{"formula": "orthorhombic SiS2", "sg": "Ibam", "xc": "r2SCAN+D3", "formation energy [eV per atom]": -0.75, "experimental value": "formation enthalpy -250 kJ/mol (298 K, thermochemical tables)"}
{"formula": "sphalerite-type CuF", "xc": "PET-OMat (a learned potential that was trained on PBE), at its own relaxed structure and not DFT's", "formation energy [eV per atom]": -0.78}
{"formula": "rocksalt LaN", "xc": "revPBE", "formation energy [eV per atom]": -1.16, "experimental value": "formation enthalpy -72 kcal/mol (298 K)"}
{"formula": "CaB6", "sg": "Pm-3m", "xc": "optB86b-vdW", "formation energy [eV per atom]": -0.42, "experimental value": "formation enthalpy -28.6 kcal/mol (298 K)"}
{"formula": "CsCl-type CsAu", "xc": "rVV10", "formation energy [eV per atom]": -0.45}
{"formula": "rhombohedral GaF3", "xc": "BLYP", "formation energy [eV per atom]": -2.62, "experimental value": "formation enthalpy -1163 kJ/mol (hexagonal)"}
{"formula": "α-Li3N", "xc": "PBE0", "formation energy [eV per atom]": -0.38, "experimental value": "formation enthalpy -164 kJ/mol, or -0.425 eV/atom"}
{"formula": "InBr3", "sg": "C2/m, monoclinic", "xc": "rev-vdW-DF2", "formation energy [eV per atom]": -0.82, "experimental value": "formation enthalpy -428.9 kJ/mol (298 K)"}